HSE06 predicts that TiIrPt in P63/mmc has an average DOS within approximately ±0.2 eV of the Fermi level of 0.446 states/eV per atom.

r2SCAN predicts that TiCrSn2O8 in Immm, #71 has an average bond length from Ti to its 6 closest atoms of 1.964 Å.

r2SCAN predicts that half-Heusler TiRhSb has a polycrystalline longitudinal elastic wave velocity vl of 5.471 km/s, a polycrystalline transverse sound velocity of 2.794 km/s and a θD^el of 349.3 K.

r²SCAN+SOC predicts that CoB2 in P63/mmc, #194 has a computed E_gap of 0.00 eV.

HSE06 predicts that KCd2InSe4 in I-42m, #121 (under biaxial strain of +2% in the (001) plane) (remark: doubtful: it relaxed to a cell whose proportions differ from the given one's by over 8%) has a cell volume per atom of 31.5 Å³/atom.

r2SCAN predicts that VFeCoGa in F-43m, #216 (under biaxial strain of +1.6% in the (001) plane) (remark: doubtful) has a mass per unit volume of 8.360 g cm⁻³, an average nearest-neighbour interatomic distance of 2.477 Å, a shortest bond length from Ga to its first coordination sphere of 2.477 Å, a longest Ga–neighbour distance in the first coordination sphere of 2.477 Å and a strain perpendicular to the (001) plane of -2.465 %.

rVV10 gives Cl in Cmce (remark: without LO-TO splitting) a highest phonon wavenumber at q = 0 (without LO–TO splitting) of 435 1/cm. Measurements on it find a highest zone-centre phonon of 540 cm⁻¹ (15 K, Raman spectroscopy).

SG4 predicts that SrZn2As2 in P-3m1, #164 has a computed E_gap of 0.35 eV.

PBEsol gives Ba2Zn in I4/mcm, #140 an average DOS within approximately ±0.2 eV of the Fermi level of 1.121 states/eV per atom, a Hill-averaged shear modulus GH of 7.25 GPa, a Young's modulus (Voigt–Reuss–Hill average) of 18.93 GPa, a stiffness matrix element C11 of 30.78 GPa, a stiffness matrix element C12 of 10.84 GPa and a stiffness matrix element C13 of 8.26 GPa.

WC gives ZnAgGaTe3 in Cm, #8 (remark: doubtful: it includes the strain energy of another functional's geometry) a formation energy per atom of -0.27 eV atom⁻¹.

HSE06 gives MnTiF6 in Fm-3m, #225 a computed E_gap of 3.98 eV.

SevenNet-l3i5+D3(BJ) (machine-learned potential) gives LuAlCO in R-3m a lowest zone-center optical phonon frequency (negative if imaginary) of 74.94 1/cm.

MS-B86bl predicts that CsRbCaClI3 in Imm2, #44 has a cell volume per atom of 49.7 Å³/atom.

RPA@r²SCAN predicts that PdGaSn in F-43m, #216 has a formation energy per atom of -0.42 eV atom⁻¹.

TPSS predicts that NiRh3Al6 in Amm2 (remark: doubtful: it includes the strain energy of another functional's geometry) has a formation energy per atom of -0.77 eV atom⁻¹.

r2SCAN predicts that MgLaNO in P4/mmm, #123 has a computed minimum direct energy gap of 1.137 eV.

GFN1-xTB (tight binding) predicts that Si5CGe4 in I-4m2 (at 12 GPa) (remark: without LO-TO splitting) has a highest phonon wavenumber at q = 0 (without LO–TO splitting) of 477 1/cm.

r2SCAN predicts that Si3Te4 in R-3m, #166 (lattice fixed to that of Ge3Te4) (remark: doubtful) has an average DOS within approximately ±0.2 eV of the Fermi level of 0.457 states/eV per atom.

r2SCAN predicts that MgGa2SiO6 in R3, #146 has a mass per unit volume of 5.214 g cm⁻³, an average nearest-neighbour interatomic distance of 1.842 Å, an a-axis length of 4.890 Å, a c of 13.28 Å and a Si-site bond length averaged over the 6 nearest neighbours of 1.804 Å.

PET-OMat-S (machine-learned potential) gives CaMg2Sb2 in P-3m1 (+1.5% uniaxial strain along [11-20]) a strain energy per atom of 1.237 meV atom⁻¹ and a uniaxial tensile stress (negative in compression) of 0.920 GPa.

PBEsol+DMFT gives TiAg2 in P4/nmm a max. long-lived d moment (PM state) of 0.095 μ_B, a maximum instantaneous local moment of a d shell of 1.674 μ_B and a quasiparticle mass renormalisation of 1.134.

HSE03+SOC predicts that Ta2NbSi in Ama2 (-1% biaxial strain in the (010) plane) has an average DOS within approximately ±0.2 eV of the Fermi level of 0.901 states/eV per atom, a strain energy per atom of 3.189 meV atom⁻¹ and an average in-plane stress (σxx + σyy)/2 (tensile > 0) of -3.068 GPa.

PBEsol gives Li4CuNBrCl in Imm2, #44 (under biaxial strain of +1% in the (010) plane) (remark: doubtful) a mean clamped-ion dielectric constant of 4.552 and an isotropically averaged refractive index n(λ → ∞) of 2.134.

HSE12s gives LiRbKAs in F-43m, #216 a computed E_gap of 0.31 eV.